{"formula": "MoO8V2", "sg": "No. 35", "case": "+1% isotropic strain within the (010) plane", "xc": "PET-OMAD-S (machine-learned potential)", "volume [Å³ per atom]": 13, "measured": "unstrained MoO8V2 (Cmm2): volume = 13.18 Å³/atom (diffraction)"}
{"formula": "Cs2I6InLu", "sg": "No. 123", "case": "P4/mmm configuration, 33% heteroatomic pairs", "xc": "r²SCAN", "computed band gap [eV]": 0.0}
{"formula": "Al3Ga5Se7Te", "sg": "No. 156", "case": "biaxially strained by -2.25% in the (0001) plane, cell otherwise fixed", "xc": "LC-ωPBE", "computed band gap [eV]": 5.1}
{"formula": "Rh3TiZr2", "sg": "No. 71", "case": "uniaxial [001] strain of +4.5%, laterally clamped", "xc": "PBEsol", "density of states within about 0.2 eV of the Fermi level [states/eV per atom]": 0.455, "energy relative to the unstrained cell [meV/atom]": 24.76, "uniaxial stress, positive in tension [GPa]": 10.55}
{"formula": "Mn3Co2", "sg": "C2/c", "xc": "r²SCAN", "density of states within about 0.2 eV of the Fermi level [states/eV per atom]": 1.299}
{"formula": "CdSeSnTe", "sg": "No. 11", "xc": "LDA", "remark": "doubtful: it includes the strain energy of another functional's geometry", "formation energy [eV per atom]": -0.3}
{"formula": "Mo2Te4V", "sg": "No. 2", "xc": "PBEsol", "formation energy [eV per atom]": -0.2}
{"formula": "CoCu4Ni5", "sg": "No. 123", "case": "-0.8% [100] uniaxial strain", "xc": "r²SCAN", "largest spin moment on one atom [μB]": 1.960}
{"formula": "GaN4ScY2", "sg": "No. 25", "xc": "PBEsol", "hole mass (harmonic mean over directions) [m_e]": 0.331}
{"formula": "Ru4W", "sg": "No. 87", "xc": "r²SCAN", "volume [Å³ per atom]": 14}
{"formula": "Ag3Ga2Se6Tl", "sg": "No. 82", "xc": "HSE06", "computed band gap [eV]": 0.8}
{"formula": "Pd2Sn3", "sg": "P-3m1", "xc": "r²SCAN", "density [g/cm³]": 8.749, "mean distance to the nearest neighbour [Å]": 2.785, "lattice constant a [Å]": 4.508, "lattice constant c [Å]": 6.135, "mean distance from the Sn site to its first shell of neighbours [Å]": 3.053}
{"formula": "FeNb3Ru2Ti6", "sg": "No. 65", "case": "-3% [100] uniaxial strain", "xc": "HISS", "computed band gap [eV]": 0.0}
{"formula": "Si2WZr2", "sg": "No. 127", "case": "biaxially strained by +2.4% in the (001) plane, cell otherwise fixed", "xc": "LAK", "computed band gap [eV]": 0.0}
{"formula": "SrTa2O6", "sg": "P-31m", "case": "+2.4% biaxial strain in the (10-10) plane", "xc": "HSE06+BSE", "binding energy of the lowest direct exciton [eV]": 1.153, "energy of the lowest bright exciton [eV]": 4.883, "refractive index at 589 nm with excitons": 2.082}
{"formula": "CoIrRu4", "sg": "No. 156", "case": "-0.8% [11-20] uniaxial strain", "xc": "PBEsol", "density of states within about 0.2 eV of the Fermi level [states/eV per atom]": 0.882, "spin polarisation near the Fermi level [%]": -3.72, "largest spin moment on one atom [μB]": 1.243, "energy relative to the unstrained cell [meV/atom]": 1.422, "uniaxial stress, positive in tension [GPa]": -4.302}